{"formula": "Sr3GaO", "sg": "Pm-3m", "xc": "MACE-MPA-0 (machine-learned potential)", "incompressibility [GPa]": 37}
{"formula": "Ti6Al2C", "sg": "Fm-3m", "case": "(111) surface, 18.9 Å film", "xc": "BEEF-vdW", "remark": "doubtful: it includes the strain energy of another functional's geometry", "γ_surf [J/m^2]": 1.98}
{"formula": "orthorhombic RuFeSi (100)", "sg": "Cmcm", "case": "7.6 Å film", "xc": "PBEsol", "average nearest-neighbor distance ⟨dNN⟩ [Å]": 2.349, "film thickness (nucleus to nucleus) [Å]": 6.285, "shortest interatomic contact [Å]": 2.324}
{"formula": "Rh4Pt", "sg": "I4/m", "xc": "r²SCAN", "unit-cell parameter a [Å]": 6.053, "unit-cell edge length c [Å]": 3.828, "density ρ [g/cm3]": 14.37, "average nearest-neighbor distance ⟨dNN⟩ [Å]": 2.685, "shortest interatomic contact [Å]": 2.678}
{"formula": "TaNbO4F2", "sg": "Imm2", "xc": "vdW-DF3-opt2", "calculated VBM–CBM gap [eV]": 2.31}
{"formula": "rock-salt InSe", "sg": "Fm-3m", "case": "(001) surface, 14.5 Å film", "xc": "vdW-DF-cx", "E_vac − EF [eV]": 4.37, "lab value": "InSe (R3m): work function 4.5 eV ((001) face, XPS secondary-electron cutoff)"}
{"formula": "tetragonal aluminum orthoniobate (100)", "sg": "I41md", "case": "9.7 Å film", "xc": "HSE06", "CBM depth below vacuum [eV]": 4.94}
{"formula": "orthorhombic Sn2Ge3SiN8", "sg": "Imm2", "case": "Ge-site Bi (4-fold site), 1 in 6", "xc": "r²SCAN", "unit-cell parameter a [Å]": 6.016, "b lattice parameter [Å]": 6.125, "unit-cell edge length c [Å]": 8.577, "mean dopant–neighbour distance over the 4 closest atoms [Å]": 2.162, "volumetric strain based on volume per atom [%]": 5.310}